First-principles data

Ba3CaP2Br2 [Cm, #8] by r2SCAN+rVV10 → cell volume per atom 34 Å^3/atom
CaAu2ZnAl [I-4m2, #119] by r2SCAN meta-GGA → cell volume per atom 20 Å^3/atom
CuGa2Cl8 [P21/c, #14] by r2SCAN+U+rVV10 → cell volume per atom 25 Å^3/atom; vs experiment: volume = 26.94 Å³/atom (diffraction)
AuIn2Te4 [P3m1, #156] by r2SCAN+rVV10 → cell volume per atom 33 Å^3/atom